HSE06 gives monoclinic ScBiSn₂Se₂S₃ in Cm, monoclinic a theoretical smallest direct gap of 0.819 eV and a median energy of the optical transitions of 2.786 eV.
HSE06 predicts that orthorhombic AlCsSe₂ in Immm, orthorhombic (at 8 GPa) has a theoretical smallest direct gap of 3.844 eV.
PBEsol predicts that orthorhombic ZrSnO₃ in Amm2, orthorhombic has a theoretical smallest direct gap of 2.357 eV.
Experiment gives unstrained LiO (P63/mmc) an optical gap of 3.0 eV (powder, 295 K, UV/Vis diffuse reflectance). QSGW predicts that Föppl-structure lithium peroxide (-4.5% biaxial strain in the (10-10) plane) has a theoretical smallest direct gap of 7.786 eV.
HSEsol gives trigonal zinc hexafluorogermanate in P-31c, trigonal a theoretical smallest direct gap of 6.996 eV and a median energy of the optical transitions of 16.55 eV.
r2SCANh predicts that tetragonal InAuS₂ in P4₂/m, tetragonal (+1% biaxial strain in the (001) plane, other dimensions held) has a theoretical smallest direct gap of 4.115 eV.
MS2 gives PbTeWO6 in P3 a theoretical smallest direct gap of 3.009 eV.
HSE06 gives orthorhombic Ga₃InPSb₃ in Amm2, orthorhombic (-3% biaxial strain in the (100) plane) a theoretical smallest direct gap of 0.502 eV and a median energy of the optical transitions of 4.070 eV.
evGW0@r2SCAN predicts that tetragonal Sr₂OTe in P4/nmm, tetragonal (at 6 GPa) has a theoretical smallest direct gap of 3.119 eV and a median energy of the optical transitions of 7.417 eV.
HSE06 gives triclinic SnCd₂Pb₂Se₅ in P-1, triclinic a theoretical smallest direct gap of 1.415 eV.
GW (G0W0 from HSE06) gives monoclinic Sc₄TeSe₅ in C2, monoclinic a theoretical smallest direct gap of 2.267 eV and a median energy of the optical transitions of 4.854 eV.
HSE06 gives trigonal ZrTh₂O₆ in P-3m1, trigonal a theoretical smallest direct gap of 5.604 eV.
When Cu3VO4 (I-42m) is measured, the optical gap is 1.17 eV (roughly, at an unstated temperature, by diffuse reflectance, on a powder). HSE06 predicts that Cu3VO4 in I-42m has a theoretical smallest direct gap of 1.991 eV.
HSE06 gives rhombohedral ZnMg₄S₅ in R3m, rhombohedral a theoretical smallest direct gap of 3.900 eV.
r2SCAN predicts that calcite-type iron borate (-1% uniaxial strain along [0001]) has a theoretical smallest direct gap of 1.692 eV.
Measurements on unstrained TiO2 (anatase, I41/amd) find a smallest direct gap of 3.5 eV. HSE06 predicts that titanium dioxide(B) in C2/m, monoclinic (+1% uniaxial strain along [100]) has a theoretical smallest direct gap of 4.530 eV.
HISS+SOC gives triclinic C₈H₅ClN₂O₆ in P-1, triclinic a theoretical smallest direct gap of 4.217 eV.
TASK predicts that Cd2Mg6S5Te3 in P3m1 (-0.5% biaxial strain in the (0001) plane) has a theoretical smallest direct gap of 1.833 eV.
DD-RSH-CAM predicts that scheelite strontium tungstate (-1.5% uniaxial strain along [110]) has a theoretical smallest direct gap of 7.746 eV.
LDA predicts that rhombohedral ZnSnSi₂O₆ in R3, rhombohedral (on the lattice of SnZnGe2O6) has a theoretical smallest direct gap of 2.794 eV.
HSE06 gives trigonal NiPt₂Zr₃Ge₃ in P3m1, trigonal (+0.5% biaxial strain in the (11-20) plane) a theoretical smallest direct gap of 1.790 eV, a hole mass (harmonic mean over directions) of 0.459 m_e, an energy relative to the unstrained cell of 0.809 meV/atom and a mean in-plane stress, positive in tension of 1.389 GPa.
HSE06+D3 gives C6H14O5 in C2 (at 3 GPa) a theoretical smallest direct gap of 7.977 eV and a hole mass (harmonic mean over directions) of 1.847 m_e.
HSE06 predicts that orthorhombic Ga₅Sb₂AsSe₃ in Pmm2, orthorhombic has a theoretical smallest direct gap of 1.068 eV.
GW (G0W0 from r2SCAN) predicts that orthorhombic LaSO in Cmce, orthorhombic (+2.4% shear strain between [100] and [001]) has a theoretical smallest direct gap of 3.858 eV.
r2SCAN+D3(BJ) predicts that rhombohedral CS₁₄ in R-3m, rhombohedral (at 0.5 GPa) has a theoretical smallest direct gap of 2.709 eV.
r2SCANh gives triclinic ZnLi₂Br₂I₂ in P1, triclinic a theoretical smallest direct gap of 4.613 eV.
BEEF-vdW gives trigonal SnPb₅S₅Te in P3m1, trigonal a theoretical smallest direct gap of 0.932 eV.
TASK predicts that Rb2TeCl4Br2 in I4/mmm (-0.8% uniaxial strain along [110]) has a theoretical smallest direct gap of 3.382 eV.
r2SCAN gives PAs3Te6 in P21/m (remark: doubtful: the gap is so narrow that the bands may be crossed or inverted) a theoretical smallest direct gap of 0.251 eV.
HSE06+D3 predicts that monoclinic C₆H₈N₂O₂ in P2₁/c, monoclinic (-1% biaxial strain in the (010) plane) has a theoretical smallest direct gap of 3.321 eV, an energy relative to the unstrained cell of 0.390 meV/atom and a mean in-plane stress, positive in tension of -0.326 GPa.
HSE12 predicts that hexagonal CuTlSe in P6₃/mmc, hexagonal has a theoretical smallest direct gap of 1.203 eV and a median energy of the optical transitions of 4.304 eV.
DD-RSH-CAM predicts that tetragonal Nb₂La₂BaO₉ in I4/mmm, tetragonal has a theoretical smallest direct gap of 3.776 eV and a median energy of the optical transitions of 10.15 eV.